r2SCAN+D3(BJ) run on PtPdTe2S2 (Pm), +0.8% biaxial strain in the (001) plane finished: density of states within about 0.2 eV of the Fermi level = 0.322 states/eV per atom, energy relative to the unstrained cell = 8.031 meV/atom, mean in-plane stress, positive in tension = 0.844 GPa
SevenNet-0 (machine-learned potential) run on WTi2VO8 (Pmmm), -1.5% uniaxial strain along [100], other dimensions held (remark: doubtful: it relaxed to a cell whose proportions differ from the given one's by over 8%) finished: energy relative to the unstrained cell = 2.579 meV/atom, uniaxial stress, positive in tension = -4.970 GPa
PET-OMat-S (machine-learned potential) run on ordered VGe0.25Si1.75 (C2) (remark: without LO-TO splitting) finished: highest zone-center phonon frequency = 460 cm-1
DFT (PBE) run on Co3Ni2Si10 (C2/m) finished: lattice constant a = 12.61 Å, lattice constant b = 3.801 Å, lattice constant c = 9.307 Å, density = 4.917 g/cm³, mean distance to the nearest neighbour = 2.308 Å, β of the conventional cell = 119.5 °
DFT (PBEsol) run on PtS2, two-dimensional crystal, +4% biaxial strain in its plane finished: hole mass (harmonic mean over directions) = 0.759 m_e, energy relative to the unstrained cell = 37.44 meV/atom, mean in-plane stress, positive in tension = 4.027 N/m
r2SCAN+rVV10 run on PbSiP2 (P3m1), -1.5% biaxial strain in the (0001) plane (remark: doubtful: the gap is so narrow that the bands may be crossed or inverted) finished: calculated smallest direct gap = 1.001 eV
DFT (PBEsol) run on BaAl2ZrO6 (R32), at 4 GPa finished: volume = 10.5 Å³/atom
rev-vdW-DF2 run on B2Te5 (I4/m) finished: mean electron effective mass = 0.35 m_e
PET-OMat-S (machine-learned potential) run on CoCuAl5 (Cm), +0.5% biaxial strain in the (010) plane finished: volume = 14.4 Å³/atom
DFT (r2SCAN) run on rock salt VC (Fm-3m), +1% biaxial strain in the (001) plane (remark: without LO-TO splitting) finished: highest zone-center phonon frequency = 547 cm-1
DFT (r2SCAN) run on Li3Ag3Sn2 (Pmm2), -1.5% biaxial strain in the (001) plane finished: calculated band gap = 0.00 eV
rigid-ion Morse (force field) run on GdScO3 (Pnma) finished: volume = 12.7 Å³/atom; vs experiment: volume = 12.47 Å³/atom (diffraction)